Calculated properties

LaCoC$_2$ [#38], Rh incorporated on the Co sublattice (Rh$_\text{Co}$), 1 in every 8 substituted / PBEsol / DOS within ~0.4 eV of E$_F$: 0.438 states/eV per atom
LiLa2FeO6 [R-3], Ra substituting for La, 1 in 8 / PBEsol (remark: not the ground state) / total spin magnetic moment of the cell: 13 μ_B / maximum local spin moment: 2.204 μ_B
BaAg$_2$Bi$_2$ [#11] / PET-OMat-S (machine-learned potential) / average volume per atom: 30.2 A^3/atom
Y$_2$SSe$_2$ [#63], neutral S vacancy defect (Vac$_\text{S}$), supercell of 30 atoms / optPBE-vdW (remark: doubtful: the moment doesn't fit the electron count, so bands are partly filled on this k-mesh) / total spin magnetic moment of the cell: 0.745 μ_B / maximum local spin moment: 0.068 μ_B
Ba$_2$SnBiO$_6$ [#225], As incorporated on the Sn sublattice (As$_\text{Sn}$), 1 in every 4 substituted / HSE06 / DOS within ~0.4 eV of E$_F$: 0.063 states/eV per atom
Ni$_5$PdFe$_2$ [#139] / RPA@PBEsol (remark: doubtful: it includes the strain energy of another functional's geometry) / enthalpy of mixing ΔH$_{mix}$ from the Pm$\bar{3}$m end members Ni$_3$Fe and Pd$_3$Fe: -6.006 meV atom⁻¹
LiPrGe [#189] / MS0 / net magnetic moment μ: 0.67 μB/atom
Co$_2$Ag$_2$Cu$_3$ [#12] / PBEsol / heat of formation: 0.22 eV atom⁻¹
CuGaOS [#14] / HSE06 / average volume per atom: 17.2 A^3/atom
Cu2ZnSiSe4 [Pmn21], As substituting for Zn, 1 in 4 / HSE06 / calculated widest gap in the density of states around E$_F$: 1.056 eV / calculated gap between the highest occupied and lowest unoccupied levels: 1.056 eV / total spin magnetic moment of the cell: 1 μ_B / maximum local spin moment: 0.395 μ_B; vs observed: Cu2ZnSiSe4 (Pmn21): band gap = 2.35 eV (roughly, a direct gap, at room temperature, by electrolyte electroreflectance, on a single crystal)
SrIrCoB$_2$ [#119], (100) surface, 5.6 Å thin film / BEEF-vdW / calculated band gap: 0.00 eV
Sc$_4$PSe$_2$S [#10], I incorporated on the S sublattice (I$_\text{S}$), 1 in every 4 substituted / r²SCAN / ΔE$_{sub}$: 3.46 eV
ScNi$_2$Cu$_4$ [#139], (101) surface, 11.2 Å thin film / rMS-RPBEl / calculated band gap: 0.00 eV
Sn$_2$OFBr [#67] / HSE06 / calculated band gap: 2.45 eV
Hf2S3Te, sheet / HSE06 / electron affinity: 4.78 eV
HfNb2Si2, (100) film, about 10 Å thick (on the ordered crystal's own axes), with Ta for the outermost Nb / vdW-DF-cx / DOS within ~0.2 eV of E$_F$: 0.696 states/eV per atom